Computed values

BaPd(SeO3)2 (C2/c) | DFT-r2SCAN | volume per atom 17 Å³/atom
titanium tantalum carbide (Ti4TaC5) (No. 139) | DFT-r2SCAN | volume per atom 10 Å³/atom
cobalt palladium sulfide (Co2PdS4) (No. 227) | DFT-r2SCAN | volume per atom 15 Å³/atom
N3 O1 Sc4 (No. 65), nonmagnetic calculation | DFT-r2SCAN | volume per atom 11 Å³/atom
Ge1 Se36 W17 (No. 187) | r2SCAN+rVV10 | volume per atom 21 Å³/atom
barium platinum silicide (BaPt5Si2) (No. 71) | DFT-r2SCAN | volume per atom 18 Å³/atom
silica (No. 122) | DFT-r2SCAN | volume per atom 15 Å³/atom; vs experiment: SiO2 (P3221): volume = 12.55 Å³/atom (diffraction)
ordered Ba0.875Sr0.125Al2O4 (No. 1) | DFT-r2SCAN | volume per atom 15 Å³/atom
intermetallic LiLaTl (No. 189) | DFT-r2SCAN | volume per atom 28 Å³/atom
AuCu3-type YIn3 | DFT-r2SCAN | volume per atom 25 Å³/atom; vs experiment: volume = 24.33 Å³/atom (diffraction)
Ge1 K3 Te3 (No. 15) | r2SCAN+rVV10 | volume per atom 37 Å³/atom; vs experiment: volume = 37.66 Å³/atom (diffraction)
PrLuO3 perovskite | DFT-r2SCAN | volume per atom 14 Å³/atom
CuC6O4N6H4 (No. 12) | r2SCAN+rVV10 | volume per atom 12 Å³/atom; vs experiment: volume = 12.13 Å³/atom (298 K, diffraction)
S3 Sb1 Sc1 (No. 62) | r2SCAN+rVV10 | volume per atom 23 Å³/atom
magnesium tin oxide (Mg6SnO8) (No. 225) | DFT-r2SCAN | volume per atom 10 Å³/atom
magnesium iron palladium oxide (MgFe2PdO6) (No. 146) | DFT-r2SCAN | volume per atom 10 Å³/atom
CsCoO2 (Cmce) | r2SCAN+U | volume per atom 19 Å³/atom
cadmium indium gallium telluride (CdInGaTe4) (No. 82) | DFT-r2SCAN | volume per atom 34 Å³/atom
magnesium cobalt iridium boride (Mg2CoIr5B2) (No. 127) | DFT-r2SCAN | volume per atom 13 Å³/atom
CuAl2-type iron distannide | BEEF-vdW | volume per atom 20 Å³/atom; vs experiment: volume = 18.97 Å³/atom (diffraction)
hafnium nitride (Hf4N) (No. 53) | DFT-r2SCAN | volume per atom 18 Å³/atom
aluminum tantalate (No. 65) | DFT-r2SCAN | volume per atom 10 Å³/atom; vs experiment: AlTaO4 (C2/m): volume = 11.73 Å³/atom (diffraction)
CsAg3Cu4Al8Te16 (I-4) | DFT-r2SCAN | volume per atom 30 Å³/atom
intermetallic Mo3Pd13 (No. 38) | DFT-r2SCAN | volume per atom 15 Å³/atom
rock-salt titanium monosulfide | DFT-r2SCAN | volume per atom 16 Å³/atom; vs experiment: TiS (R-3m): volume = 14.86 Å³/atom (diffraction)
O48 Si23 Tc1 (No. 1) | DFT-r2SCAN | volume per atom 23 Å³/atom
silver mercury tin selenide (Ag4Hg3Sn2Se9) (No. 1) | r2SCAN+rVV10 | volume per atom 28 Å³/atom
MgHf3N4 (Pm-3m) | DFT-PBEsol | volume per atom 11 Å³/atom
indium tungsten oxide (In6WO12) (No. 148) | DFT-HSE06 | volume per atom 12 Å³/atom; vs experiment: volume = 12.19 Å³/atom (diffraction)
calcium chromium fluoride (CaCr2F12) (No. 148) | r2SCAN+rVV10 | volume per atom 13 Å³/atom
BiSiTe3 (P-31m) | r2SCAN+rVV10 | volume per atom 34 Å³/atom
Al15 As4 Sb12 W1 (No. 160) | r2SCAN+rVV10 | volume per atom 28 Å³/atom